First-principles data

Q: What does rVV10 give for wurtzite ZnS?
A: The enthalpy of formation is -0.91 eV per atom.
In the lab, ZnS (F-43m) shows a formation enthalpy of -206.1 kJ/mol.